- Hf1 N4 Zr3 (space group #139): DFT-PBEsol unit-cell edge length a 4.539 angstrom, lattice constant c 9.083 angstrom, crystal density 9.019 g/cm^3, mean nearest-neighbor separation 2.258 angstrom
- rock salt tin telluride, P = 6 GPa: DFT-PBEsol unit-cell edge length a 6.078 angstrom, crystal density 7.288 g/cm^3, mean nearest-neighbor separation 3.039 angstrom, shortest Sn–neighbor distance in the first coordination shell 3.039 angstrom, longest Sn bond length in the first coordination shell 3.039 angstrom, change in cell volume -9.630 % [experimental value: SnTe (Fm-3m) at ambient pressure: a = 6.313 Å (300 K), density 6.48 g/cm³]
- NiAs-type vanadium phosphide: DFT-PBEsol unit-cell edge length a 3.083 angstrom, lattice constant c 6.251 angstrom, crystal density 5.286 g/cm^3, mean nearest-neighbor separation 2.369 angstrom [experimental value: a = 3.18 Å (NiAs type), density 4.7 g/cm³ (hexagonal)]
- beta-cristobalite silica (space group #122), (001) in-plane biaxial strain of -1%: DFT-PBEsol unit-cell edge length a 4.952 angstrom, lattice constant c 7.379 angstrom, crystal density 2.205 g/cm^3, mean nearest-neighbor separation 1.621 angstrom, shortest O–neighbor distance in the first coordination shell 1.621 angstrom, longest O bond length in the first coordination shell 1.621 angstrom [experimental value: unstrained SiO2 (α tridymite, C2/c): density 2270 kg/m³; unstrained SiO2 (β-cristobalite, I-42d): a = 5.07, c = 7.17 Å]
- hexagonal InGaO3, uniaxial strain ∥ [0001]: -0.8%: DFT-PBEsol unit-cell edge length a 3.337 angstrom, lattice constant c 11.97 angstrom, crystal density 6.691 g/cm^3, mean nearest-neighbor separation 1.989 angstrom, shortest Ga–neighbor distance in the first coordination shell 1.927 angstrom, longest Ga bond length in the first coordination shell 1.951 angstrom [experimental value: unstrained InGaO3 (P63/mmc): a = 3.31, c = 12.039 Å (diffraction)]
- Ge2 Rh2 Y1 (space group #139): DFT-r2SCAN unit-cell edge length a 4.111 angstrom, lattice constant c 10.30 angstrom, crystal density 8.391 g/cm^3, mean nearest-neighbor separation 2.587 angstrom [experimental value: a = 4.103, c = 10.207 Å (CeAl2Ga2 type)]
- ceria (CeO2) (space group Fm-3m), -1% uniaxial strain along [111]: DFT-PBEsol unit-cell edge length a 5.393 angstrom, crystal density 7.289 g/cm^3, mean nearest-neighbor separation 2.317 angstrom, shortest Ce–neighbor distance in the first coordination shell 2.317 angstrom, longest Ce bond length in the first coordination shell 2.341 angstrom, average Poisson strain 0.368 % [experimental value: unstrained CeO2 (Fm-3m): density 7.3 g/cm³ (approximate); unstrained CeO2 (fluorite, Fm-3m): a = 5.402 Å]
- Au1 In2 (space group #225): DFT-PBEsol unit-cell edge length a 6.544 angstrom, crystal density 10.11 g/cm^3, mean nearest-neighbor separation 2.834 angstrom, shortest In–neighbor distance in the first coordination shell 2.834 angstrom, longest In bond length in the first coordination shell 2.834 angstrom [experimental value: a = 6.515 Å (fluorite type), density 10.3 g/cm³]
- S1 Te1 Zn2 (space group #115), (001) in-plane biaxial strain of -1.5%: DFT-PBEsol unit-cell edge length a 3.991 angstrom, lattice constant c 5.788 angstrom, crystal density 5.232 g/cm^3, mean nearest-neighbor separation 2.415 angstrom, shortest Zn–neighbor distance in the first coordination shell 2.360 angstrom, longest Zn bond length in the first coordination shell 2.578 angstrom
- B1 lithium fluoride, P = 20 GPa: DFT-PBEsol unit-cell edge length a 3.767 angstrom, crystal density 3.222 g/cm^3, mean nearest-neighbor separation 1.884 angstrom, shortest F–neighbor distance in the first coordination shell 1.884 angstrom, longest F bond length in the first coordination shell 1.884 angstrom, change in cell volume -16.64 % [experimental value: LiF (Fm-3m) at ambient pressure: a = 4.02 Å, density 2.64 g/cm³ (single crystal, 295.4 K)]
- wurtzite aluminum nitride (space group #186), P = 6 GPa: DFT-PBEsol unit-cell edge length a 3.087 angstrom, lattice constant c 4.930 angstrom, crystal density 3.346 g/cm^3, mean nearest-neighbor separation 1.874 angstrom, shortest Al–neighbor distance in the first coordination shell 1.874 angstrom, longest Al bond length in the first coordination shell 1.886 angstrom [experimental value: AlN (2H, P63mc) at ambient pressure: density 3.26 g/cm³; AlN (wurtzite, P63mc) at ambient pressure: a = 3.11, c = 4.98 Å (298 K, ultrafine powder, X-ray diffraction)]
- rock salt scandium arsenide: DFT-PBEsol unit-cell edge length a 5.416 angstrom, crystal density 5.011 g/cm^3, mean nearest-neighbor separation 2.708 angstrom [experimental value: a = 5.487 Å (NaCl type)]